Simulation summary

GW (G0W0@PBE) gives rock-salt BaTe (Fm-3m) (+1% biaxial strain in the (110) plane) a calculated minimum vertical band gap of 2.851 eV. HSE03 gives ordered Ga$_{0.5}$In$_{0.5}$As (I-42d) a calculated minimum vertical band gap of 0.689 eV. Experimentally, Ga0.5In0.5As (alloy, F-43m) has a band gap of 0.75 eV. rSCAN predicts that tetragonal PtS (at 3 GPa) has a calculated minimum vertical band gap of 0.745 eV. Measurements on PtS (P42/mmc) at ambient pressure find an optical gap of 1.4 eV (at an unstated temperature, by diffuse reflectance). GGA-PBEsol gives GaP (+1.2% biaxial strain in the (001) plane) a calculated minimum vertical band gap of 1.609 eV. Measurements on unstrained GaP (F-43m) find a smallest direct gap of 2.9 eV (300 K). PBE0@PBE gives ordered Mg$_{0.5}$Cd$_{0.5}$S (P3m1) (+1.5% uniaxial strain along [0001]) a calculated minimum vertical band gap of 3.637 eV. LDA gives HfS$_2$ (P2$_1$/c) a calculated minimum vertical band gap of 1.068 eV. HSE06@PBE gives BeSO4 (I-4) (+2% biaxial strain in the (001) plane) a calculated minimum vertical band gap of 9.079 eV. GGA-PBEsol predicts that ordered Sn$_{0.125}$Si$_{0.875}$ (P-4m2) has a calculated minimum vertical band gap of 0.252 eV.